Computed values

Ca3Ag2In [P4/mmm, tetragonal] was studied in r2SCAN, where its energy of formation equals -0.38 eV per atom.

Within PBEsol+DMFT, LaRuN2 [P3121, trigonal] (in the LaFeN2 lattice) is found to have a largest lasting moment of a d shell in the paramagnet of 0.191 μB, a largest instantaneous moment of a d shell of 1.605 μB and a mass enhancement of the quasiparticles of 1.136.

Experimentally, C4H7BrINS2 (Cc) at ambient pressure has a volume of 14.56 Å³/atom (293 K, diffraction). C4H7BrINS2 [Cc] (at 12 GPa) was studied in r2SCAN+D3(BJ), where its volume equals 10.1 Å³ per atom.

Within r2SCAN, Cu2FeAlO4 [P-3m1, trigonal] ((10-10) plane strained biaxially by +3%, remaining dimensions unchanged) is found to have a net moment of 0.63 μB per atom.

Experiment gives Fe0.5Ni0.5 (alloy, Fm-3m) a saturation moment per atom of 1.69 μB (experimental value quoted from Swartzendruber et al.). Within optB86b-vdW, NiFe [Pm-3m, cubic] is found to have a net moment of 1.69 μB per atom.

Cu2SiSe3 [Cc, monoclinic] was studied in r2SCAN, where its energy of formation equals -0.36 eV per atom.

Experiment gives GeTe (Fm-3m) a volume of 27.27 Å³/atom (diffraction). alpha-GeTe [R3m] was studied in r2SCAN, where its volume equals 27.9 Å³ per atom.

Within B3LYP, KAu2P [I-42d, tetragonal] (-0.75% biaxial strain parallel to (001)) is found to have a theoretical smallest direct gap of 1.836 eV.

In2HfSiO7 [Cm, monoclinic] was studied in HSE06, where its theoretical band gap equals 4.49 eV.

In experiments on C2H5O3Re (P21/c) at ambient pressure, the volume is 11.16 Å³/atom (150 K, diffraction). C2H5O3Re [P21/c, monoclinic] (under 1.5 GPa) was studied in r2SCAN+D3(BJ), where its volume equals 9.7 Å³ per atom.

Within r2SCAN, Ru7Ga3 [C2/m, monoclinic] is found to have an energy of formation of -0.02 eV per atom.

Within r2SCAN+D3(BJ)-ATM, FeB-type titanium monosilicide [Pnma, orthorhombic] (shear strain of +1.5% between the [010] and [001] directions) is found to have a density of states within about 0.2 eV of the Fermi level of 0.274 states/eV per atom, an energy relative to the unstrained cell of 1.057 meV/atom and a shear stress of 1.545 GPa.

tantalum disulfide (TaS2) [P-6m2, hexagonal] was studied in PBEsol, where its density of states within about 0.4 eV of the Fermi level equals 0.645 states/eV per atom.

Tl2WBr6 [Fm-3m] (-2% biaxial strain in the (111) plane) was studied in PET-OMat-S (machine-learned potential), where its volume equals 32.3 Å³ per atom.

MnWCr10 [P-1, triclinic] was studied in HISS, where its density of states within about 0.4 eV of the Fermi level equals 0.414 states/eV per atom.

AgS2TaO7 [Cmcm, orthorhombic] (-0.8% biaxial strain parallel to (100)) was studied in r2SCAN+D3(BJ), where its hole mass (harmonic mean over directions) equals 3.488 m_e.